First-principles data

Bi₂In₂Tm₅ (Cmce) / r2SCAN meta-GGA (remark: 4f levels left out) / calculated band gap: 0.00 eV
Cd3Te2S (P3m1) / G0W0 with spin-orbit coupling / calculated band gap: 0.96 eV
BrOF₈P (Pna2₁) / r2SCAN+rVV10 / calculated band gap: 4.23 eV
Al₄Co₅Si (P4/mmm) / r2SCAN meta-GGA / calculated band gap: 0.00 eV
ZrTiAl (P63/mmc) / r2SCAN meta-GGA / calculated band gap: 0.00 eV
K₂P₂S₆ (Immm) / r2SCAN+rVV10 / calculated band gap: 1.89 eV
Hf7SiO16 (P1) / HSE06 hybrid DFT / calculated band gap: 6.10 eV
Sn₆V₆Y (P6/mmm) / r2SCAN meta-GGA / calculated band gap: 0.00 eV
LiGaSi2O6 (C2/c) / HSE06 hybrid DFT / calculated band gap: 6.52 eV
cubic magnesium hexafluorozirconate / HSE06 hybrid DFT / calculated band gap: 9.15 eV
okayamalite (Ca₂SiB₂O₇) / r2SCAN meta-GGA / calculated band gap: 6.61 eV
Mn3O4 (I41/amd) / r2SCAN meta-GGA / calculated band gap: 1.17 eV
In₇Sc (P4/mmm) / r2SCAN meta-GGA / calculated band gap: 0.00 eV
Sn₃ZnSr₂ (P6₃/mmc) / r2SCAN meta-GGA / calculated band gap: 0.00 eV
hexagonal GST-147 / HSE06 hybrid DFT / calculated band gap: 0.25 eV; vs experimental value: GeSb4Te7 (amorphous): optical gap 0.5 eV (film, optical transmission)
Rb4As2S5 (Cc) / r2SCANh / calculated band gap: 3.05 eV
TiZn₂ON₂ (P2₁) / HSE06 hybrid DFT / calculated band gap: 3.81 eV
TiAu4 (I4/m) / r2SCAN meta-GGA / calculated band gap: 0.00 eV
BeGeP2 (I-42d) / r2SCAN meta-GGA / calculated band gap: 1.14 eV
trirutile-type magnesium bismuthate / r2SCAN meta-GGA / calculated band gap: 0.10 eV; vs experimental value: band gap 1.66 eV (trirutile, powder, UV-Vis diffuse reflectance)
CuVP2S6 (P1) / r2SCAN+rVV10 / calculated band gap: 0.59 eV
InBiO₄ (P2/c) / HSE06 hybrid DFT / calculated band gap: 1.15 eV
galena (PbS) (Fm-3m) / HSE06 hybrid DFT / calculated band gap: 0.80 eV; vs experimental value: band gap 0.42 eV (NaCl type, 300 K, direct)
trigonal Te (P3121), no spin / rev-vdW-DF2 / calculated band gap: 0.00 eV; vs experimental value: Te (P3121): band gap 0.35 eV (300 K)